Calculated properties

rhombohedral Ag1 I3 (R-3m, No. 166) | optB88-vdW | volume per atom 39.7 A^3/atom
hexagonal Cu1 Pt5 (P-6m2, No. 187) | PET-OMat-S (machine-learned potential) (remark: without LO-TO splitting) | highest phonon wavenumber at q = 0 (without LO–TO splitting) 225 cm-1
cubic Fe4 Mn1 V1 (F-43m, No. 216) | PET-OMat-S (machine-learned potential) | polycrystalline shear modulus in the Voigt-Reuss-Hill approximation 80.19 GPa | Hill-averaged Young's modulus 200.3 GPa | elastic constant C11 214.3 GPa | elastic constant C12 92.21 GPa | elastic constant C44 96.27 GPa | isotropic Poisson ratio (VRH) 0.249
C15 LaOs2 | MACE-MPA-0 (machine-learned potential) | bulk modulus B 180 GPa
hexagonal Ga1 Mg7 (P-6m2, No. 187) | HSE06 hybrid DFT | volume per atom 21.6 A^3/atom
rhombohedral Hg2 Mg2 S5 Sn1 (R3m, No. 160) | PET-OMAD-S (machine-learned potential) | volume per atom 19.8 A^3/atom
orthorhombic Al4 As3 P1 (Amm2, No. 38) | WC (remark: doubtful: it includes the strain energy of another functional's geometry) | heat of formation -0.49 eV per atom
C4N5Se3 (P-1), +1% biaxial strain in the (001) plane | r2SCAN+D3(BJ) (remark: doubtful: the average over energy may be far from the value at the Fermi level itself, and can even change the other way) | DOS near E_F (about ±0.4 eV) 0.190 states/eV per atom
monoclinic Al1 Au1 (P21/m, No. 11), uniaxial [001] strain of +1.5% | DFT (PBEsol) (remark: doubtful) | strain energy 1.724 meV/atom
monoclinic As5 Ga1 In5 N1 (Cm, No. 8), P = 4 GPa | r2SCAN meta-GGA | DOS near E_F (about ±0.4 eV) 0.088 states/eV per atom
rhombohedral Cl1 F6 Rb1 (R-3m, No. 166), keeping the KClF6 lattice | HSE06+BSE | binding energy of the lowest zero-momentum exciton 2.660 eV | lowest optically allowed excitonic transition energy 1.899 eV
monoclinic Br6 Cs1 Ta1 (C2/m, No. 12), keeping the CsTaCl6 lattice | DFT-LDA | calculated E_g 1.72 eV
wurtzite AlP (P63mc, No. 186) | DFT (PBEsol) | unit-cell parameter a 3.859 Å | lattice parameter c 6.337 Å | theoretical density 2.355 g/cc | mean distance to the closest neighbouring atom 2.365 Å | minimum distance from P to its nearest neighbors 2.365 Å | longest P bond length in the first coordination shell 2.375 Å [measured: AlP (cubic, F-43m): density 2.4 g/cm³ (300 K)]
tetragonal Al1 W4 (I4/m, No. 87) | MS-B86bl | DOS near E_F (about ±0.2 eV) 0.478 states/eV per atom
trigonal Hf1 Se6 Sn1 Zr1 (P3m1, No. 156), P = 1.5 GPa | DFT (PBEsol) | DOS near E_F (about ±0.2 eV) 0.414 states/eV per atom
C3H3BrN2O3 (P21/m), -0.5% biaxial strain in the (001) plane | r2SCAN+D3(BJ) | volume per atom 11.7 A^3/atom
rhombohedral Cd5 S3 Se1 Te1 (R3m, No. 160), P = 8 GPa | DFT (PBEsol) | volume per atom 19.8 A^3/atom
tetragonal Ba1 Co1 P2 V1 (I-4m2, No. 119), P = 3 GPa | r2SCAN meta-GGA | unit-cell parameter a 3.822 Å | lattice parameter c 12.74 Å | theoretical density 5.515 g/cc | mean distance to the closest neighbouring atom 2.499 Å | minimum distance from Ba to its nearest neighbors 3.311 Å | longest Ba bond length in the first coordination shell 3.822 Å
monoclinic B2 C2 La3 N2 (C2/m, No. 12), (100)-plane biaxial strain: -0.5% | CHGNet 0.3.0 (machine-learned potential) | strain energy 0.304 meV/atom | average in-plane stress (σ_xx + σ_yy)/2 (tensile > 0) -0.586 GPa
monoclinic Ge3 Nb2 Si3 Ta1 (C2, No. 5) | HSE06 hybrid DFT | volume per atom 15.2 A^3/atom
LaAu2ScO4 (C2/m) | HSE06 hybrid DFT | theoretical density 8.054 g/cc | mean distance to the closest neighbouring atom 2.070 Å | unit-cell parameter a 12.15 Å | lattice parameter b 3.552 Å | lattice parameter c 6.211 Å | interaxial angle β in the conventional cell 99.21 deg
Hg2Mg4S3Se3 (P3m1) | r2SCAN meta-GGA | volume per atom 25.5 A^3/atom
monoclinic Mg3 O8 Si2 Sn1 (C2/m, No. 12), (100)-plane biaxial strain: -2% | r2SCAN meta-GGA | volume per atom 11.9 A^3/atom
monoclinic C10H16N4O4 (P21/c, No. 14) | optPBE-vdW | volume per atom 9.5 A^3/atom [measured: volume 9.65 Å³/atom (diffraction)]